compound; space group; functional; atomic volume [Å^3/atom]; experiment
ZnV3O8; P21/m; r2SCAN+U; 12.7; ZnV3O8 (Iba2): volume 12.44 Å³/atom (diffraction)
Ca₃Ge₄Pt₂Rh₂; Immm, no. 71; DFT-r2SCAN; 19.7; -
Rh3Ir; P4/mmm; DFT-r2SCAN; 13.8; -
Fe₃Rh₄Zn; R3̄m, no. 166; DFT-r2SCAN; 13.4; -
Y2Ni3Ru; R-3m; DFT-r2SCAN; 15.7; -
Sr3Ir4Al4; I-43m; DFT-r2SCAN; 21.2; -
Br₃Cl₂Li₂Na₃; I4/mmm, no. 139; r2SCAN+rVV10; 23.8; -
Ba₃Cr₂O₇; P1̄, no. 2; r2SCAN+U; 13.8; -
AsSe₅Ti₄; C2/m, no. 12; DFT-r2SCAN; 20.5; -
AcFrPo₂; R3̄m, no. 166; r2SCAN+rVV10; 49.2; -
NpS₄Sn₂; Cmmm, no. 65; r2SCAN+rVV10; 27.1; -
HfVSn4; I4/mcm; DFT-r2SCAN; 22.6; -